{"formula": "cesium lanthanum cadmium telluride (CsLaCdTe3)", "sg": "Cmcm, no. 63", "xc": "HSE06", "theoretical smallest valence-to-conduction band gap at the same k-point [eV]": 2.485}
{"formula": "lead aluminum hafnium oxide (PbAl2HfO6)", "sg": "Amm2, no. 38", "xc": "PBEsol", "theoretical smallest valence-to-conduction band gap at the same k-point [eV]": 3.404}
{"formula": "barium titanium oxide (BaTi2O5)", "sg": "C2/m, no. 12", "case": "under +2.25% shear between [100] and [010]", "xc": "HSE06", "theoretical smallest valence-to-conduction band gap at the same k-point [eV]": 4.108}
{"formula": "zirconium selenide (ZrSe3)", "case": "2D sheet, +2.4% in-plane biaxial strain", "xc": "LDA", "theoretical smallest valence-to-conduction band gap at the same k-point [eV]": 0.677}
{"formula": "F2 O6 P2 Ti1", "sg": "P-3, no. 147", "xc": "DD-RSH-CAM", "theoretical smallest valence-to-conduction band gap at the same k-point [eV]": 7.383}
{"formula": "C4H6N4O3Te2", "sg": "P-1, no. 2", "xc": "HSEsol", "theoretical smallest valence-to-conduction band gap at the same k-point [eV]": 3.366, "hole effective mass (harmonic mean over directions) [m_0]": 2.374}
{"formula": "AuCl3", "sg": "P21/c", "case": "at 2 GPa", "xc": "HSE06+D3", "theoretical smallest valence-to-conduction band gap at the same k-point [eV]": 2.525}
{"formula": "ordered In0.75Ga0.25S", "sg": "Cm, no. 8", "case": "+2% (100) biaxial strain", "xc": "HSE06+D3(BJ)", "theoretical smallest valence-to-conduction band gap at the same k-point [eV]": 1.325}
{"formula": "vacancy-ordered double perovskite Cs2PtCl6", "sg": "Fm-3m", "case": "+1.6% uniaxial strain along [110], other dimensions held", "xc": "GW (G0W0@r2SCAN)", "theoretical smallest valence-to-conduction band gap at the same k-point [eV]": 4.591, "experiment": "unstrained Cs2PtCl6 (Fm-3m): optical gap 2.16 eV (powder)"}
{"formula": "O1 Si1 Sr3", "sg": "Pnma, no. 62", "case": "under +1.5% shear between [100] and [010]", "xc": "PBEsol", "theoretical smallest valence-to-conduction band gap at the same k-point [eV]": 0.288, "experiment": "unstrained O1 Si1 Sr3 (Pnma): band gap 0.84 eV (powder, diffuse reflectance)"}
{"formula": "Si5GeSn4", "sg": "R3m", "xc": "MS0", "theoretical smallest valence-to-conduction band gap at the same k-point [eV]": 0.267}
{"formula": "normal spinel Mg2SnO4", "xc": "PBE0", "theoretical smallest valence-to-conduction band gap at the same k-point [eV]": 4.433}
{"formula": "ordered Ta1.5Nb0.5O5", "sg": "P1, no. 1", "case": "+1.5% strain applied along the [100] axis", "xc": "DD-RSH-CAM", "theoretical smallest valence-to-conduction band gap at the same k-point [eV]": 5.349}
{"formula": "La3MnAlS7", "sg": "P63", "case": "spins alternating (0001) planes", "xc": "vdW-DF", "theoretical smallest valence-to-conduction band gap at the same k-point [eV]": 1.377}
{"formula": "Br6 Ge1 K2", "sg": "I4/m, no. 87", "case": "using the K2GeCl6 cell parameters", "xc": "TPSSh", "theoretical smallest valence-to-conduction band gap at the same k-point [eV]": 1.361}
{"formula": "TiSiC2", "sg": "P-4m2", "xc": "r2SCAN", "theoretical smallest valence-to-conduction band gap at the same k-point [eV]": 0.820}
{"formula": "magnesium cadmium zinc sulfide (MgCd2Zn3S6)", "sg": "P3m1, no. 156", "case": "-1% (11-20) biaxial strain", "xc": "SCAN0", "theoretical smallest valence-to-conduction band gap at the same k-point [eV]": 3.489}
{"formula": "silver indium telluride (AgInTe2)", "sg": "I-42d, no. 122", "case": "+1% (100) biaxial strain", "xc": "HSEsol", "theoretical smallest valence-to-conduction band gap at the same k-point [eV]": 0.863, "experiment": "unstrained AgInTe2 (I-42d): smallest direct gap 1.12 eV (300 K, absorption)"}
{"formula": "Al5 As1 Ga2 P6", "sg": "R3m, no. 160", "case": "under 1 GPa pressure", "xc": "PBEsol", "theoretical smallest valence-to-conduction band gap at the same k-point [eV]": 1.723}
{"formula": "H2 I4 K1 Rb1", "sg": "I422, no. 97", "case": "uniaxially strained by +3% along [100], zero transverse strain", "xc": "HSE06", "theoretical smallest valence-to-conduction band gap at the same k-point [eV]": 4.626, "strain energy [meV/atom]": 1.877, "uniaxial normal stress (compression negative) [GPa]": 0.450}
{"formula": "C18H8N4O2", "sg": "C2/m, no. 12", "case": "under 6 GPa pressure", "xc": "r2SCAN+D4", "theoretical smallest valence-to-conduction band gap at the same k-point [eV]": 1.468}
{"formula": "strontium lead oxide (Sr4Pb3O10)", "sg": "I4/mmm, no. 139", "xc": "mTASK", "remark": "doubtful: the gap is so narrow that the bands may be crossed or inverted", "theoretical smallest valence-to-conduction band gap at the same k-point [eV]": 1.144}
{"formula": "lithium cadmium phosphide (Li4CdP2)", "sg": "R-3m, no. 166", "xc": "HSE06@PBE", "theoretical smallest valence-to-conduction band gap at the same k-point [eV]": 2.098}
{"formula": "Al1 B1 N2", "sg": "P-4m2, no. 115", "case": "+3% (110) biaxial strain", "xc": "HSE06@PBE", "theoretical smallest valence-to-conduction band gap at the same k-point [eV]": 4.494}
{"formula": "As7 Bi1 S12", "sg": "Pm, no. 6", "case": "-0.8% (010) biaxial strain", "xc": "B3PW91", "theoretical smallest valence-to-conduction band gap at the same k-point [eV]": 2.093}
{"formula": "RbPtO6I", "sg": "P312", "case": "on the lattice of KPtO6I", "xc": "HSE06", "theoretical smallest valence-to-conduction band gap at the same k-point [eV]": 3.702}
{"formula": "MgAgCl3", "sg": "R-3", "xc": "r2SCAN", "theoretical smallest valence-to-conduction band gap at the same k-point [eV]": 3.684}
{"formula": "Ba2Ca2AsBiS", "sg": "I4mm", "case": "on the lattice of Ba2Ca2SbBiS", "xc": "HSE06", "theoretical smallest valence-to-conduction band gap at the same k-point [eV]": 1.106, "hole effective mass (harmonic mean over directions) [m_0]": 0.298}
{"formula": "Cu1 F1 S1 Sr1", "sg": "P4/nmm, no. 129", "xc": "MGGAC", "theoretical smallest valence-to-conduction band gap at the same k-point [eV]": 2.320, "experiment": "band gap 3.1 eV"}
{"formula": "Se", "sg": "C2221, no. 20", "case": "-2% strain applied along the [010] axis", "xc": "rev-vdW-DF2", "theoretical smallest valence-to-conduction band gap at the same k-point [eV]": 1.249, "experiment": "unstrained Se (P3221): smallest direct gap 1.95 eV (at an unstated temperature)"}
{"formula": "Pb4 Se3 Sn1 Te2", "sg": "I4mm, no. 107", "case": "-1% (001) biaxial strain", "xc": "HSE06", "theoretical smallest valence-to-conduction band gap at the same k-point [eV]": 0.633, "strain energy [meV/atom]": 1.882, "direction-averaged in-plane stress σ_ip (positive for tension) [GPa]": -1.341}
{"formula": "β-Y2NCl3", "case": "-1.2% strain applied along the [010] axis", "xc": "HSE06", "theoretical smallest valence-to-conduction band gap at the same k-point [eV]": 3.748}